* CdZnSe2 (space group P-4m2), +3% biaxial strain in the (001) plane, other dimensions held: AM05 reciprocal of the direction-averaged inverse hole effective mass 0.169 m_e
* hcp Fe (space group P63/mmc): PBE (remark: doubtful) bulk modulus 290 GPa [observed: Fe (phase not stated): bulk modulus = 168 GPa (single crystal, 77 K, from single-crystal elastic constants)]
* K3Ta2NbO9 (space group P4/mmm), +4.5% shear strain between [100] and [001]: PBEsol E(ε) − E(0) 7.832 meV per atom, shearing stress (τ) 4.420 GPa
* LiNaSe$_4$Y$_2$ (space group Cm): SevenNet-l3i5 (machine-learned potential) (remark: without LO-TO splitting) highest optical phonon frequency at Γ 242 cm-1
* Sn$_3$N$_4$ (tin(IV) nitride) (space group I$\bar{4}$3d): PBEsol reciprocal of the direction-averaged inverse hole effective mass 0.975 m_e, G$_{Hill}$ 35.14 GPa, Hill Young's modulus E$_H$ 91.25 GPa, elastic stiffness constant C$_{11}$ 93.44 GPa, elastic stiffness constant C$_{12}$ 66.49 GPa [observed: Sn3N4 (γ, spinel, Fd-3m): shear modulus = 64 GPa (nanoindentation)]
* 6H-zinc(II) sulfide, -4.5% uniaxial deformation along [0001], cell otherwise fixed: PET-OMAD-S (machine-learned potential) E(ε) − E(0) 18.07 meV per atom, longitudinal stress in uniaxial tension (+) or compression (−) -6.793 GPa
* CuGaSSe (space group P3m1), under uniaxial strain of -1.5% in the [0001] direction: PET-MAD-S 1.6 (machine-learned potential) cell volume per atom 21 Å^3/atom
* R-manganese(IV) oxide: revTPSS calculated direct band gap 1.133 eV [observed: MnO2 (P42/mnm): band gap = 0.26 eV (powder)]
* C (carbon), two-dimensional structure, under an in-plane biaxial strain of -0.8%: WC E(ε) − E(0) 5.718 meV per atom, average in-plane stress (tensile positive) -3.557 N/m
* GeSeSnTe (space group Pm), at 0.5 GPa: LDA cell volume per atom 26 Å^3/atom
* ScInGa2O6 (space group R3): PBEsol0 calculated band-gap energy 5.2 eV
* ZnSiO$_3$ (zinc metasilicate) (space group R32), under uniaxial strain of +4.5% in the [11$\bar{2}$0] direction: PBE electron effective mass m* 0.31 m_e
* AlGaO$_6$Sc$_2$ (space group R3): MACE-MPA-0 (machine-learned potential) G$_{Hill}$ 86.38 GPa, Hill Young's modulus E$_H$ 223.9 GPa, elastic stiffness constant C$_{11}$ 327.1 GPa, elastic stiffness constant C$_{12}$ 142.4 GPa, elastic stiffness constant C$_{13}$ 110.5 GPa, elastic stiffness constant C$_{33}$ 278.1 GPa
* Ag$_2$PbO$_2$ (silver plumbite) (space group C2/c): vdW-DF-cx (remark: doubtful: it relaxed to a cell whose proportions differ from the given one's by over 8%) electron effective mass m* 0.42 m_e
* AlCr$_2$CuS$_6$ (space group R3): MACE-MPA-0 (machine-learned potential) cell volume per atom 18 Å^3/atom
* 1T-germanium(IV) selenide, in the unit cell of SnSe$_2$: r²SCAN calculated band-gap energy 0.0 eV [observed: unstrained GeSe2 (amorphous): optical gap = 2.2 eV (optical absorption)]
* IrNi$_2$RuSi$_4$Zr$_2$ (space group C222): r²SCAN DOS near E$_F$ (about ±0.2 eV) 0.476 states/eV per atom
* Na2Mn2CS (space group P4mm): SevenNet-l3i5 (machine-learned potential) (remark: doubtful: it relaxed to a cell whose proportions differ from the given one's by over 8%) elastic stiffness constant C$_{44}$ 0.50 GPa, VRH Poisson's ratio 0.265
* Ge$_2$SnZr (space group P$\bar{4}$m2): RPBE cell volume per atom 31 Å^3/atom
* Fe2IrNi (space group P4/mmm): PET-OMat-S (machine-learned potential) ΔE$_f$ 0.0 eV atom⁻¹
* Y3Al5N8 (space group Cm): PBE (remark: doubtful: it includes the strain energy of another functional's geometry) ΔE$_f$ -1.4 eV atom⁻¹
* MoWZr (space group Imma): MACE-MPA-0 (machine-learned potential) cell volume per atom 19 Å^3/atom
* Mo4S5SeTe2 (space group Cm), +1.5% biaxial strain in the (100) plane: rev-vdW-DF2 a-axis length 26.59 Å, lattice parameter b 3.328 Å, c 5.729 Å, crystallographic density D$_x$ 5.874 g/cc, mean NN distance 2.482 Å, shortest Mo–X distance (X in the first shell) 2.397 Å
* BiAlO3 (space group R-3c): LDA ΔE$_f$ -2.4 eV atom⁻¹